First-principles data

At the DFT-PBEsol level, tetragonal Li4RhH4 (lithium rhodium hydride) in No. 87 (remark: doubtful) shows an average volume per atom of 8.9 Å3/atom. As measured, Li4RhH4 (I4/m) has a volume of 9.18 Å³/atom (diffraction).
At the DFT-PBEsol level, cubic PbCl2 (lead(II) chloride) in No. 225 shows an average volume per atom of 27.7 Å3/atom. In experiments on PbCl2 (Pnma), the volume is 25.91 Å³/atom (diffraction).
According to PET-OMat-S (machine-learned potential), beta-Ga2O3 in C2/m (+1.5% uniaxial strain along [100]) has an average volume per atom of 11.1 Å3/atom. In experiments on unstrained Ga2O3 (C2/m), the volume is 10.44 Å³/atom (273 K, diffraction).
According to DFT-PBE, monoclinic Nb5O12 (niobium oxide) in No. 5 has an average volume per atom of 16.9 Å3/atom.
At the vdW-DF level, monoclinic CaHfAu8Sb4 (calcium hafnium gold antimonide) in No. 12 shows an average volume per atom of 22.9 Å3/atom.
According to optB88-vdW, orthorhombic Mg2CdO3 (magnesium cadmium oxide) in No. 71 (-1.5% biaxial strain in the (001) plane) has an average volume per atom of 10.9 Å3/atom.
According to DFT-PBEsol, cubic Li-In-Au-Sn compound LiInAuSn in No. 216 has an average volume per atom of 20.0 Å3/atom.
According to DFT-PBEsol, SnSi2O6 in C2 (-2% uniaxial strain along [001]) has an average volume per atom of 14.0 Å3/atom.
According to DFT-PBEsol, tetragonal Sr2HfTiO6 (strontium hafnium titanium oxide) in No. 87 has an average volume per atom of 12.6 Å3/atom.
According to DFT-PBE, Ge (germanium) has an average volume per atom of 23.8 Å3/atom. In the lab, it shows a volume of 22.63 Å³/atom (298 K, diffraction).
At the rev-vdW-DF2 level, trigonal CoCl2 (cobalt(II) chloride) in No. 164 shows an average volume per atom of 19.9 Å3/atom. In experiments on CoCl2 (R-3m), the volume is 21.09 Å³/atom (diffraction).
According to GFN1-xTB (tight binding), zinc-blende SiGe has an average volume per atom of 23.1 Å3/atom.
At the MACE-MPA-0 (machine-learned potential) level, monoclinic SnSSe in No. 5 (I212121 order) shows an average volume per atom of 31.0 Å3/atom.
At the DFT-PBEsol level, Bi2FeAlO6 in R3 (+3% biaxial strain in the (0001) plane) (remark: not the ground state) shows an average volume per atom of 12.2 Å3/atom.
At the PBE+U level, cubic Pb2FeTaO6 (lead iron tantalate) in No. 225 shows an average volume per atom of 13.1 Å3/atom.
According to GFN1-xTB (tight binding), orthorhombic SnGe7 (tin germanide) in No. 25 (-0.8% biaxial strain in the (001) plane) has an average volume per atom of 25.0 Å3/atom.
At the DFT (r2SCAN) level, monoclinic SiGe5P8 in No. 6 shows an average volume per atom of 22.8 Å3/atom.
According to PET-OMat-S (machine-learned potential), cubic SnSi7 (tin silicide) in No. 215 has an average volume per atom of 22.0 Å3/atom.
At the DFT-PBE level, ZrW2TiSi4 in Pmm2 shows an average volume per atom of 15.8 Å3/atom.
According to DFT-PBE, rhombohedral Cd7Se2Te5 in No. 160 has an average volume per atom of 34.4 Å3/atom.
According to DFT-PBE, antiperovskite Cr3GaN in Pm-3m has an average volume per atom of 11.2 Å3/atom.
At the DFT-PBE level, Ga5AlSb6 in Cm shows an average volume per atom of 30.1 Å3/atom.
According to PET-MAD-S 1.6 (machine-learned potential), monoclinic Ga-Al compound Ga2Al3 in No. 12 (-3.6% biaxial strain in the (001) plane) has an average volume per atom of 15.9 Å3/atom.
At the DFT-PBE level, WRuO4 in Cmmm (+2.4% biaxial strain in the (001) plane) shows an average volume per atom of 11.4 Å3/atom.
At the DFT-PBEsol level, cubic Si5Ge3 in No. 215 shows an average volume per atom of 20.9 Å3/atom.
At the DFT (r2SCAN) level, Sn2Si4CGe5 in Cm (at 2 GPa) shows an average volume per atom of 20.9 Å3/atom.
At the DFT-PBEsol level, L12 LuAl3 in No. 221 shows an average volume per atom of 18.1 Å3/atom.
At the DFT-PBE level, monoclinic Cd5ZnSSe5 in No. 6 shows an average volume per atom of 28.0 Å3/atom.
At the DFT-PBE level, Cu2O in Pn-3m shows an average volume per atom of 13.2 Å3/atom. In the lab, Cu2O (Pn-3m) shows a volume of 12.96 Å³/atom (diffraction).
At the DFT-PBEsol level, trigonal HfZrTiN3 (hafnium zirconium titanium nitride) in No. 156 (-1.2% biaxial strain in the (0001) plane) shows an average volume per atom of 10.7 Å3/atom.
At the MACE-MPA-0+D3(BJ) (machine-learned potential) level, CuAu-type copper indium diselenide shows an average volume per atom of 24.4 Å3/atom. In experiments on CuInSe2 (I-42d), the volume is 24.29 Å³/atom (diffraction).
At the PET-OMat-S+D3(BJ) (machine-learned potential) level, In2SeS in P63mc (at 1 GPa) shows an average volume per atom of 27.0 Å3/atom.